Computed values

BiAgSr (space group P6₃mc), cell parameters taken from CaAgBi by GAM (remark: doubtful: it relaxed to a cell whose proportions differ from the given one's by over 8%) => computed band-gap energy 0.00 eV
Ga₂InB₂As₅ (space group R3m) by DFT (r2SCAN) (remark: without LO-TO splitting) => highest phonon wavenumber at q = 0 (without LO–TO splitting) 623 1/cm
In₃Ni₂ (space group P3̄m1), +1.6% [112̄0] uniaxial strain by MACE-MPA-0 (machine-learned potential) => ΔE vs. the undeformed cell 1.523 meV per atom, longitudinal stress in uniaxial tension (+) or compression (−) 1.669 GPa
ordered Sn₀.₄Si₀.₁Ge₀.₅ (space group Imm2), -3% biaxial strain parallel to (010) by hybrid DFT (HSE06) => computed band-gap energy 0.00 eV
Pt₂TiS₂Se₄ (space group Cm), cell parameters taken from ZrPt₂S₂Se₄ by r2SCAN+D3(BJ) (remark: without LO-TO splitting) => highest phonon wavenumber at q = 0 (without LO–TO splitting) 382 1/cm
NbSe₂ (space group P6₃/mmc), cell parameters taken from CuSe₂ by DFT (r2SCAN) => ⟨dNN⟩ 2.453 Å, average nearest-neighbor distance at the 6-coordinate Nb site 2.534 Å
ZnHgBeSe₃ (space group Imm2) by PET-OMAD-S (machine-learned potential) => K0 62 GPa
Hf2CGe (space group R3m) by vdW-DF3-opt1 => atomic volume 15.6 Å3/atom
TlK₂Cl₃ (space group Immm), +0.5% biaxial strain parallel to (100) by DFT (LDA) => wavenumber of the lowest-lying optical phonon at the Brillouin zone centre (negative if imaginary) 48.54 1/cm
Al₃Sb₂As (space group Cm) by DFT (r2SCAN) => me* 0.14 m0
Lu2GaTe (space group R-3m) by DFT (r2SCAN) => atomic volume 25.7 Å3/atom
Ge3S5Se (space group Cm), +3% biaxial strain in the (001) plane, other dimensions held by r2SCAN+rVV10 (remark: without LO-TO splitting) => highest phonon wavenumber at q = 0 (without LO–TO splitting) 376 1/cm
IrNb₅ (space group Cmmm) by PET-OMat-S (machine-learned potential) => atomic volume 17.5 Å3/atom
IrCdRbBr₄Cl₂ (space group C2) by MACE-MPA-0+D3(BJ) (machine-learned potential) => shear sound speed (polycrystalline) 1.143 km s⁻¹, elastic Debye temperature θD 119.3 K
CsHF (space group C2/m), at p = 3 GPa by DFT (r2SCAN) => atomic volume 19.3 Å3/atom
Ti₂BiKO₆ (space group P4mm) by DFT (r2SCAN) => atomic volume 12.7 Å3/atom
HgTl₂SiSe₄ (space group I4̄2m) by DFT (r2SCAN) => atomic volume 27.7 Å3/atom
zincblende MgSe (space group F4̄3m), +2.4% biaxial strain parallel to (111) by DFT-PBEsol => static dielectric constant κ 7.4
EuP₂O₄I (space group P4/mmm) by DFT-PBEsol => electronic DOS in a window of about ±0.2 eV centered on the Fermi energy 0.773 states/eV per atom, spin polarization near the Fermi level 84.33 %, max. atomic spin moment ms 6.263 μ_B
Zr2TiPt3GeSi2 (space group Imm2), +0.75% shear strain between [010] and [001] by DFT-PBEsol => static dielectric constant κ 21.6
Ga₂Ag₃Sr (space group P6/mmm) by MACE-MPA-0 (machine-learned potential) => atomic volume 21.7 Å3/atom
ordered Mg₀.₄Hg₀.₂Zn₀.₄Te (space group R3m) by DFT (r2SCAN) (remark: without LO-TO splitting) => highest phonon wavenumber at q = 0 (without LO–TO splitting) 285 1/cm
Sn₂Mo₃V₃ (space group R32), cell parameters taken from V₃Mo₃Ge₂ by DFT (r2SCAN) => electronic DOS in a window of about ±0.2 eV centered on the Fermi energy 0.391 states/eV per atom
inverse perovskite AlSc₃C by M06-SX => computed band-gap energy 0.00 eV
SnCdAg₂S₄ (space group Pm), +1.5% [100] uniaxial strain by DFT-PBEsol => ΔE vs. the undeformed cell 0.985 meV per atom, longitudinal stress in uniaxial tension (+) or compression (−) 0.891 GPa
W3Li2 (space group I4/mmm) by r2SCAN+D3(BJ) => atomic volume 15.2 Å3/atom
AlGa₃As₃N (space group R3m) by PET-MAD-S 1.6 (machine-learned potential) => ΔEf -0.34 eV per atom
AgH4WNS4 (space group I-4) by HSE06+D3(BJ) => ΔEf -0.44 eV per atom
In₄NAs₃ (space group Pmm2) by hybrid DFT (HSE06) => atomic volume 24.6 Å3/atom
PtSrTeO₆ (space group P312) by r2SCAN+D3(BJ) => hole eff. mass (directional harmonic avg.) 3.097 m0
W₅Mo₄ (space group P3̄m1) by optB88-vdW => electronic DOS in a window of about ±0.2 eV centered on the Fermi energy 0.538 states/eV per atom
t-ZrO₂ by DFT (r2SCAN) => a 3.603 Å, unit-cell edge length c 5.226 Å, crystal density 6.032 g/cc, ⟨dNN⟩ 2.077 Å, minimum Zr–neighbor distance d_min 2.077 Å; vs measured: a = 3.592, c = 5.179 Å (diffraction), density 6.1 g/cm³ (tetragonal)